Calculated properties

CdGeN2 (P3m1, trigonal), (11-20) surface plane, 9.8 Å thick film
functional: WC
E_vac − E_CBM: 4.8 eV

VOCl, neutral Va_V center in a sheet, calculated in a cell of 24 atoms
functional: PBEsol
remark: doubtful
work function φ: 5.6 eV

BiSbSeTe2 (C2/m, monoclinic)
functional: PET-OMat-S+D3(BJ) (machine-learned potential)
frequency of the lowest Γ-point optical mode (negative values denote imaginary frequencies): 41.88 cm^-1

SrGaAl2As (P3m1), Ge substituting for Ga, 1 in 6
functional: PBEsol
substitution energy: -0.5 eV

InI (Cmcm, orthorhombic), (001) surface plane, 9.4 Å thick film
functional: BLYP
E_vac − E_CBM: 3.2 eV

In5NAs4 (R3m, rhombohedral), (11-20) surface plane, 4.2 Å thick film
functional: PBE
E_vac − E_CBM: 3.8 eV

TaAs (I41md), (100) surface, 6.9 Å film
functional: LAK
ionisation energy: 4.8 eV

Bi4Sb2Te9 (C2/m, monoclinic)
functional: r²SCAN+D3(BJ)
a: 22.65 Å
length of lattice vector b: 4.346 Å
c: 10.81 Å
density: 7.158 g/cc
nearest-neighbor distance averaged over all atoms: 3.055 Å
angle between the a and c axes of the conventional cell: 103.7 °

InTe, freestanding sheet
functional: r²SCAN
theoretical E_gap: 1.9 eV

YTaMo3W (R3m)
functional: MACE-MPA-0 (machine-learned potential)
formation enthalpy: 0.1 eV per atom

PbSi2Ge3 (I-4m2), (100) surface, 8.2 Å film
functional: PBE
work function φ: 4.5 eV

FePt, (110)-cut slab, thickness: approx. 8 Å
functional: PBEsol
total magnetic moment per atom: 1.7 μ_B/atom

InGaAlSb3 (Imm2), (100) surface, 8.9 Å film
functional: PBE+D3
E_vac − E_CBM: 3.9 eV

InAl6P7 (Cm, monoclinic), neutral v_P center (site 5 of 7), 42 atoms per supercell, pure elements as reference
functional: PBEsol
formation energy E_f: 4.1 eV

wurtzite-derived MgGeN2, (100) surface plane, 13.7 Å thick film
functional: SevenNet-0 (machine-learned potential)
specific surface energy: 1.6 J m⁻²

hcp Co (P63/mmc, hexagonal), Fe_Co center, 1 of 36 replaced
functional: PBE
density of states within about 0.4 eV of the Fermi energy: 0.978 states/eV per atom
DOS spin polarization near E_F: -51.73 %
net spin magnetization integrated over the cell: 58.1 μ_B
largest on-site spin moment: 2.476 μ_B

Cu2ZnSnS4 (I-4), neutral Sn-on-S antisite, 32-atom cell
functional: PBE
average outward breathing displacement of the defect's nearest neighbours: 0.247 Å
largest displacement magnitude among host-lattice atoms: 0.505 Å

BeSiCTe (R3m, rhombohedral), freestanding sheet, number of layers: 4
functional: r²SCAN+D3(BJ)
remark: doubtful
work function φ: 4.9 eV

La2YNbO7 (Ama2, orthorhombic)
functional: PBE
average distance from Y to its 4 nearest neighbors: 2.298 Å

Y3InAlN5 (Imm2, orthorhombic)
functional: PBEsol
formation enthalpy: -1.2 eV per atom

2H-WS2 (P63/mmc, hexagonal), freestanding sheet, number of layers: 3
functional: HSE06@PBE
ionisation energy: 5.4 eV
measured: WS2 (R3m): ionisation energy = 5.74 eV (film, 1 layer)

ordered Hf0.75Ti0.25O2 (Immm, orthorhombic)
functional: PBE
E_mix (ref. TiO2 and HfO2, both P42/mnm): 16.16 meV per atom

In2Te5 (Cmc21, orthorhombic)
functional: PET-MAD-S 1.6+D3(BJ) (machine-learned potential)
Hill shear modulus: 9.54 GPa
isotropic Young's modulus in the Voigt–Reuss–Hill (VRH) scheme: 24.52 GPa
Poisson's ratio (Hill): 0.285

HfSn2S5Se (Cm, monoclinic), freestanding sheet, 1L
functional: PBE+D3(BJ)
formation enthalpy: -0.8 eV per atom